DFT results

We ran DFT-r2SCAN on NbV3Se8 (C2/m) and found that its lattice constant a is 11.04 Å, its lattice constant b is 6.982 Å, its lattice constant c is 6.364 Å, its density is 5.939 g/cm³, its mean distance to the nearest neighbour is 2.511 Å and its β of the conventional cell is 90.20 °. We ran r2SCAN+D3(BJ) on ordered Ti0.5Zr0.5S2 (P-3m1) and found that its lattice constant a is 3.548 Å and its lattice constant c is 22.99 Å. We ran DFT-PBE on AgPS3 (C2/m) and found that its lattice constant a is 10.96 Å, its lattice constant b is 7.300 Å, its lattice constant c is 7.754 Å, its density is 3.081 g/cm³, its mean distance to the nearest neighbour is 2.162 Å and its β of the conventional cell is 125.2 °. Measurements on AgPS3 (C2/m) find a = 11.21, b = 6.998 Å (X-ray diffraction, on the paper's own axes). When BiFe2AlO6 (R3) is calculated with DFT-PBE, the lattice constant a is 5.255 Å and the lattice constant c is 14.14 Å. When a gallium dopant on a silicon site (Ga_Si) (site 1 of 2) in 4H-silicon carbide (substitution level 1/16) is calculated with DFT-r2SCAN, the lattice constant a is 3.085 Å, the lattice constant c is 10.15 Å, the mean distance from the doped site to its 4 nearest neighbours is 1.994 Å and the change in volume per atom is 1.210 %. We ran DFT-PBEsol on Al4GaAs5 (Cm) and found that its lattice constant a is 6.945 Å, its lattice constant b is 4.026 Å, its lattice constant c is 16.52 Å, its density is 4.009 g/cm³, its mean distance to the nearest neighbour is 2.456 Å and its mean distance from Al to its 4 nearest neighbours is 2.459 Å. When CdHg4ZnSe6 (Cm) is calculated with DFT-PBEsol, the lattice constant a is 7.394 Å, the lattice constant b is 12.80 Å, the lattice constant c is 7.399 Å and the β of the conventional cell is 109.4 °. We ran DFT-PBE on a freestanding sheet of TaMoSe4 and found that its lattice constant a is 3.405 Å, its lattice constant b is 5.909 Å, its mean distance to the nearest neighbour is 2.568 Å, its height between the outermost atoms is 3.351 Å and its mean distance from Ta to its 6 nearest neighbours is 2.591 Å. When In substituting for Nb (site 2 of 2) in Nb2WMoS8 (Pmm2) (1 in 4) is calculated with r2SCAN+rVV10, the lattice constant a is 3.285 Å, the lattice constant b is 12.26 Å, the lattice constant c is 5.691 Å, the mean distance from the doped site to its 6 nearest neighbours is 2.572 Å and the change in volume per atom is 2.828 %. When Mg2Cd2SeTe3 (C2) is calculated with DFT-r2SCAN, the lattice constant a is 14.29 Å, the lattice constant b is 6.387 Å, the lattice constant c is 6.390 Å and the β of the conventional cell is 116.5 °. When In2GaAl2As5 (R3m) is calculated with DFT-r2SCAN, the lattice constant a is 4.132 Å, the lattice constant c is 50.77 Å, the density is 4.830 g/cm³, the mean distance to the nearest neighbour is 2.499 Å and the shortest distance between two atoms is 2.446 Å. When FeOCl (P2/c) is calculated with rVV10, the lattice constant a is 3.410 Å, the lattice constant b is 7.798 Å and the lattice constant c is 4.958 Å.